Within PET-OMAD-S (machine-learned potential), tetragonal In2GaPSb2 (space group I-4m2, no. 119) is found to have a min. optical phonon freq. at Γ (imag. as negative) of 44.88 cm^-1. orthorhombic GeAsSe (space group Pnna, no. 52) (biaxially strained by -3% in the (001) plane) was studied in PET-MAD-S 1.6+D3(BJ) (machine-learned potential) (remark: without LO-TO splitting), where its ω_max(Γ) equals 328 cm^-1. orthorhombic ordered Sn0.25Si0.75 (space group Cmcm, no. 63) (biaxially strained by -2.25% in the (100) plane) was studied in GGA-PBEsol, where its cell length a equals 8.321 Å, its lattice parameter b equals 11.27 Å, its c-axis lattice parameter equals 3.835 Å, its ρ_calc equals 3.749 g/cc, its average distance from each atom to its closest neighbor equals 2.403 Å and its smallest first-neighbour distance of silicon equals 2.345 Å. Within r²SCAN, monoclinic Sr4O3F2 (space group C2/m, no. 12) is found to have an E_f of -3.32 eV per atom. monoclinic Ba3Zn2As4 (barium zinc arsenide) (space group C2/m, no. 12) was studied in r²SCAN, where its min. optical phonon freq. at Γ (imag. as negative) equals 58.76 cm^-1. Within PET-OMAD-S (machine-learned potential), tetragonal BaMg4Ge3 (barium magnesium germanide) (space group P4/mmm, no. 123) (remark: without LO-TO splitting) is found to have an ω_max(Γ) of 278 cm^-1. Within GGA-PBEsol, Au5Sn2 (space group P4/mmm) is found to have a density of states within about 0.2 eV of the Fermi energy of 0.285 states/eV per atom, a Hill shear modulus of 18.57 GPa, a Young's modulus (Voigt–Reuss–Hill average) of 52.79 GPa, an elastic stiffness c11 of 125.3 GPa, an elastic stiffness c12 of 106.4 GPa and an elastic stiffness c13 of 102.9 GPa. Within HSE, orthorhombic TaZr2TiN4 (tantalum zirconium titanium nitride) (space group Cmmm, no. 65) is found to have a volume per atom of 10.9 Å3/atom. monoclinic SrMgPO4F (space group C2/c, no. 15) was studied in SevenNet-0+D3(BJ) (machine-learned potential), where its Hill shear modulus equals 43.08 GPa, its Young's modulus (Voigt–Reuss–Hill average) equals 112.0 GPa, its Voigt-Reuss-Hill Poisson ratio ν_VRH equals 0.299, its longitudinal wave velocity of the polycrystalline aggregate equals 6.288 km s⁻¹, its transverse elastic wave velocity in the polycrystal equals 3.365 km s⁻¹ and its Θ_D (elastic) equals 484.4 K. Ba2IrO4 (space group I4/mmm) (-0.5% uniaxial strain along [110]) was studied in MACE-MPA-0 (machine-learned potential), where its volume per atom equals 15.9 Å3/atom. Within revTPSS, tetragonal NaGaSnO4 (sodium gallium tin oxide) (space group I-4, no. 82) (with the lattice vectors of NaGaGeO4) is found to have a calculated smallest direct gap of 2.619 eV. tetragonal AgCuCdSiTe4 (space group I-4, no. 82) was studied in CAM-B3LYP+SOC, where its volume per atom equals 30.3 Å3/atom. orthorhombic SrCuO2 (biaxially strained by -1% in the (010) plane) was studied in WC, where its strain energy per atom equals 1.556 meV per atom and its mean in-plane stress (negative in compression) equals -1.702 GPa. tetragonal intermetallic Ti4TaCo3 (space group P4/mmm, no. 123) was studied in PET-OMat-S (machine-learned potential) (remark: without LO-TO splitting), where its ω_max(Γ) equals 301 cm^-1. Within GGA-PBEsol, Na2SnGeCl6 (space group R3) is found to have a Hill shear modulus of 4.41 GPa, a Young's modulus (Voigt–Reuss–Hill average) of 11.47 GPa, an elastic stiffness c11 of 16.98 GPa, an elastic stiffness c12 of 9.78 GPa and an elastic stiffness c13 of 5.90 GPa. rhombohedral CaAl2As2 (calcium aluminum arsenide) (space group R-3m, no. 166) (with the lattice vectors of CaIn2As2) was studied in r²SCAN, where its average distance from each atom to its closest neighbor equals 2.742 Å and its mean bond length between the Al site and its 4 nearest neighbours equals 2.643 Å. Within PET-OMat-S (machine-learned potential), orthorhombic Ga2SSe2 (space group Imm2, no. 44) is found to have a Hill shear modulus of 20.33 GPa, a Young's modulus (Voigt–Reuss–Hill average) of 48.09 GPa, a Voigt-Reuss-Hill Poisson ratio ν_VRH of 0.183, a longitudinal wave velocity of the polycrystalline aggregate of 3.486 km s⁻¹, a transverse elastic wave velocity in the polycrystal of 2.171 km s⁻¹ and a Θ_D (elastic) of 242.4 K. orthorhombic RbKAlF5 (rubidium potassium aluminum fluoride) (space group Pmmm, no. 47) (shear strain of +4.5% between the [010] and [100] directions) was studied in GGA-PBEsol, where its calculated smallest direct gap equals 6.522 eV. orthorhombic Y3LuZr2P6 (yttrium lutetium zirconium phosphide) (space group Amm2, no. 38) was studied in PET-OMat-S (machine-learned potential), where its volume per atom equals 20.9 Å3/atom. Zr4Te3S (space group Pm) was studied in GGA-PBEsol, where its calculated bandgap energy equals 0.00 eV. Within HISS, monoclinic vanadium(II) chloride (space group C2/m, no. 12) (shear strain of +3% between the [010] and [001] directions) is found to have a calculated bandgap energy of 5.44 eV. Within HSE12, hexagonal Mg2CaBN3 (space group P6_3/mmc, no. 194) (biaxially strained by -1.5% in the (0001) plane) is found to have a calculated smallest direct gap of 2.448 eV, a strain energy per atom of 3.996 meV per atom and a mean in-plane stress (negative in compression) of -3.091 GPa. Within GGA-PBEsol, trigonal Ca2SeH2 (space group P-3m1, no. 164) is found to have an ε(0) of 10.3. Within mTASK, rhombohedral HfNb3Se6 (hafnium niobium selenide) (space group R-3, no. 148) is found to have a calculated bandgap energy of 0.91 eV. trigonal InB2P2Sb (space group P3m1, no. 156) was studied in LDA, where its density of states within about 0.2 eV of the Fermi energy equals 0.167 states/eV per atom. Within SCAN+rVV10, tetragonal ordered Hf0.5Ti0.5Te2 (space group I-4m2, no. 119) (remark: doubtful: it includes the strain energy of another functional's geometry) is found to have an E_f of -0.57 eV per atom. ZnZr2N (space group R-3m) was studied in PET-OMat-S (machine-learned potential), where its min. optical phonon freq. at Γ (imag. as negative) equals 118.3 cm^-1. Within r2SCAN+rVV10, MgCu2ZrTe4 (space group I-42m) is found to have a volume per atom of 29.6 Å3/atom. Within SevenNet-l3i5 (machine-learned potential), monoclinic WSTe (space group C2/m, no. 12) (remark: doubtful: it includes the strain energy of another functional's geometry) is found to have an E_f of -0.28 eV per atom. Within MACE-MPA-0 (machine-learned potential), MoNi2 (space group Cmcm) is found to have an E_f of -0.06 eV per atom. Within HSE, monoclinic CuCd2InSe4 (copper cadmium indium selenide) (space group Cm, no. 8) is found to have a calculated smallest direct gap of 0.718 eV. Experimentally, CuCd2InSe4 (alloy, F-43m) has a band gap of 1.05 eV. Within PET-MAD-S 1.6 (machine-learned potential), Zr2Mo3N5 (space group P-6m2) is found to have a Hill shear modulus of 131.1 GPa, a Young's modulus (Voigt–Reuss–Hill average) of 334.2 GPa, an elastic stiffness c11 of 444.6 GPa, an elastic stiffness c12 of 170.9 GPa, an elastic stiffness c13 of 115.7 GPa and an elastic stiffness c33 of 537.0 GPa.